Calculated properties

GaS, freestanding sheet by PBE0@PBE => EA 3.21 eV
InS, freestanding sheet, -1.5% in-plane uniaxial strain perpendicular to the shortest lattice vector by HSE06@PBE => computed minimum direct band gap 2.589 eV
HgCuAl2O4 [P-6m2] by SevenNet-l3i5 (machine-learned potential) => bulk elastic modulus 134 GPa
AuAgCd2 [Fm-3m], on the lattice of AuAgZn2 by optB88-vdW => N(E) within ~0.2 eV of EF 0.221 states/eV per atom, Fermi velocity averaged over the Fermi surface 15.54 10⁵ m/s, Hill-averaged shear modulus GH 34.15 GPa, aggregate Young's modulus Y (VRH) 97.35 GPa, single-crystal elastic constant C11 220.3 GPa, single-crystal elastic constant C12 215.4 GPa
InGa2AlO6 [Cm, #8], +3% uniaxial strain parallel to [010] by DFT-r2SCAN (remark: doubtful) => direction-averaged hole mass mh (harmonic mean) 2.958 m₀
6H-ZnS, (0001)-plane biaxial strain: -4.5% by HSE06@PBE => computed bandgap energy 3.16 eV [experiment: unstrained ZnS (6H, P63mc): band gap = 3.84 eV]
Cr2AlNbSe6 [R3, #146], (0001)-plane biaxial strain: -0.75% by DFT-PBEsol => out-of-plane strain normal to (0001) 0.785 %
Gd2EuO3 [Imm2] by MACE-MPA-0 (machine-learned potential) => enthalpy of formation -2.92 eV atom⁻¹
Fe2Ni4GeSi [P4/mmm, #123], (001)-plane biaxial strain: +1% by PET-OMat-S (machine-learned potential) => strain energy 0.802 meV per atom, average in-plane stress (tensile positive) 1.117 GPa
GeHf2N4 [I-42d] by DFT-PBE => density 8.850 g/cm^3, average nearest-neighbor distance 1.933 Å, a 7.395 Å, c 6.666 Å, average Hf-site bond length (4 nearest neighbors) 2.131 Å
TiVO4 [I-4m2], -3% biaxial strain in the (110) plane, other dimensions held by DFT-PBE (remark: doubtful) => strain energy 25.48 meV per atom
h-BN [P63/mmc, #194], under 0.5 GPa by GFN1-xTB (tight binding) => volume 8.9 Å³ per atom [experiment: BN (P63/mmc) at ambient pressure: volume = 9.04 Å³/atom (diffraction)]
In2GaP3 [P3m1] by DFT (LDA) (remark: doubtful: it includes the strain energy of another functional's geometry) => enthalpy of formation -0.25 eV atom⁻¹
PbGe [P63mc, #186] by rev-vdW-DF2 => volume 33.4 Å³ per atom
Al3PSb2 [P3m1, #156], cell parameters taken from Ga3PSb2 by DFT-PBEsol => average nearest-neighbor distance 2.500 Å, average Al-site bond length (4 nearest neighbors) 2.557 Å
GeBi2Sb2Te7 [P3m1, #156] by HSE06@PBE (remark: doubtful: the step to a band edge, which was taken from another method's bands, may not hold here) => computed minimum direct band gap 0.474 eV
rock-salt PbS, +3% uniaxial strain parallel to [110] by DFT-PBEsol => strain energy 4.396 meV per atom, longitudinal stress in uniaxial tension (+) or compression (−) 1.881 GPa
SiO2 [Fddd] by DFT (LDA) => computed minimum direct band gap 5.480 eV [experiment: SiO2 (P42/mnm): optical gap = 8.75 eV (single crystal, 290 K, optical absorption threshold)]
Sc5YN6 [P2/m, #10] by SevenNet-l3i5+D3(BJ) (machine-learned potential) => softest optical mode frequency at q = 0 (negative if unstable) 158.4 cm^-1
PtAu [P-6m2, #187], (0001)-plane biaxial strain: +1.5% by PET-OMAD-S (machine-learned potential) => volume 16.1 Å³ per atom
Cs2O [R-3m, #166], +3% strain along [1-100], no Poisson relaxation by DFT-PBE (remark: doubtful) => static relative permittivity 12.3
Hg2Cd2S3Se [P3m1, #156] by Stillinger-Weber (force field) => Hill-averaged shear modulus GH 29.94 GPa, aggregate Young's modulus Y (VRH) 77.28 GPa, single-crystal elastic constant C11 103.8 GPa, single-crystal elastic constant C12 42.08 GPa, single-crystal elastic constant C13 38.26 GPa, single-crystal elastic constant C33 108.5 GPa
TiMo2TaTe8 [Pmm2, #25] by rVV10 => N(E) within ~0.4 eV of EF 0.650 states/eV per atom
BiFeO3 [R3c], at 5 GPa by HSE03 => computed minimum direct band gap 2.947 eV, max. atomic spin moment ms 3.883 μB [experiment: BiFeO3 (rhombohedrally distorted perovskite, R3c) at ambient pressure: ordered moment = 4.11 μB (single crystal, for Fe)]
NiPtAgAl [P4mm] by DFT-PBE (remark: without LO-TO splitting) => maximum zone-center phonon frequency (no LO-TO splitting) 290 cm^-1
MgZnO2 [P3m1, #156] by DFT-r2SCAN (remark: doubtful: it includes the strain energy of another functional's geometry) => energy relative to the Cm phase 0.62 meV per atom
VMoCl4 [P2/m] by r2SCAN+rVV10 (remark: doubtful) => net magnetic moment μ 0.23 μ_B/atom
CsCl-type InRh [Pm-3m, #221], cell parameters taken from ZrRh by PET-MAD-S 1.6 (machine-learned potential) => longitudinal sound velocity vl (polycrystalline) 3.827 km s⁻¹, polycrystalline transverse sound velocity 1.859 km s⁻¹, θD from the mean sound velocity 237.5 K
InGaSSe, freestanding sheet by DFT-PBEsol => computed bandgap energy 1.81 eV
zinc-blende CdTe [F-43m], +2.4% uniaxial strain along [111] by DFT-r2SCAN => volume 35.6 Å³ per atom [experiment: unstrained CdTe (F-43m): volume = 34.01 Å³/atom (diffraction)]
Ge2SbGaS5 [P3m1, #156] by rev-vdW-DF2 => volume 20.7 Å³ per atom
YSc4N5 [Immm] by MACE-MPA-0+D3(BJ) (machine-learned potential) => volume 11.9 Å³ per atom